Calculated properties

According to r2SCAN+D4, Br5Hg2Sc in C2/m, #12 has an energy of formation of -1.2 eV/atom.

At the r²SCAN level, strontium aluminate in C2, #5 shows a density of 3.39 g/cm³ and a cohesive energy of 6.09 eV/atom.

According to HSE, low-temperature orthorhombic NaCN in Pmmn has an energy of formation of -0.2 eV/atom. In the lab, NaCN (Fm-3m) shows a formation enthalpy of -87.5 kJ/mol (298 K).

According to r²SCAN, LiO6OsW in P321, #150 has an energy of formation of -1.8 eV/atom.

At the PBEsol+DMFT at 600 K with a fixed double counting level, MnSiY in P4/nmm, #129 (double counting: fixed, kelvin: 600) shows a magnetic ions' share of the states at the poorer edge of the gap by DMFT, taken as 0 if there is no gap or a wide band sets it of 0.0 %.

According to HSE, TlCoPt3O8 in R-3m has a calculated least direct gap of 3.36 eV.

At the r²SCAN level, Gd2MgPb2 in P4/mbm, #127 shows a net moment of 0.0 μB/atom.

According to r²SCAN, CuPt2Zn in P4/mmm, #123 has a bulk modulus of 206 GPa.

At the r2SCAN+D4 level, PtI2 in R-3 shows a volume of 33 Å³/atom.

According to r2SCAN+rVV10, AgS4Tl2V in C2/c, #15 has an energy of formation of -0.7 eV/atom.

According to r2SCAN+rVV10, Ba3Br10Ra2 in Amm2, #38 has an energy of formation of -2.5 eV/atom.

At the r²SCAN level, FeH3Mn4 in C2/m, #12 shows a density of 6.26 g/cm³, a cohesive energy of 3.03 eV/atom and a states at Fermi level of 0.426 per eV per atom.

At the DD-r2SCANH level, K2ClF in R-3m shows an excess of the least direct gap over the band gap by DD-r2SCANH of 0.00 eV.

According to HSE, cesium magnesium bromide in P63/mmc, #194 has a calculated least direct gap of 5.30 eV, a density of 3.83 g/cm³ and an energy above competing phases of -23 meV/atom.

According to r2SCAN+U, Cr3LiO8 in Pnnm, #58 has an energy of formation of -1.9 eV/atom.

At the HSE level, Cs4Ni3O8Pd in Amm2, #38 shows a band gap by HSE06 of 1.76 eV.

According to GGA-PBE, Br7MoOTi in Fmm2, #42 has a net moment of 0.1 μB/atom.

According to PBEsol+DMFT at 600 K with J = 0.41 eV and a fixed double counting, FeBe3 in Pm-3m (j: 0.41, double counting: fixed, kelvin: 600) has a magnetic ions' share of the states at the poorer edge of the gap by DMFT, taken as 0 if there is no gap or a wide band sets it of 0.0 %.

At the r²SCAN level, hexagonal Na3Bi in P63/mmc shows an energy of formation of -0.5 eV/atom. As measured, it has a formation enthalpy of -180 kJ/mol (powder, experimental enthalpy quoted from thermochemical tables).

According to r2SCAN with independent particles and HSE06's gap, at long wavelengths, Cu2O2Sr in I41/amd, #141 (gap: HSE06, wavelength: 589, thickness: 500) has a long-wave refractive index by independent particles of 2.23 and a long-wave birefringence by independent particles of 0.051.

At the r²SCAN level, Li4Mg3O5 in R-3m, #166 shows an energy of formation of -2.5 eV/atom.

According to r2SCAN+U, F6LiNbV in P42nm, #102 has a volume of 12 Å³/atom.

At the r²SCAN level, vanadium pentoxide in C2/m, #12 shows an energy of formation of -2.4 eV/atom. Experimentally, V2O5 (Pmmn) has a formation enthalpy of -2.31 eV/atom (298 K).

According to HSE, PdSi2S5 in Amm2 has a calculated band gap of 2.4 eV.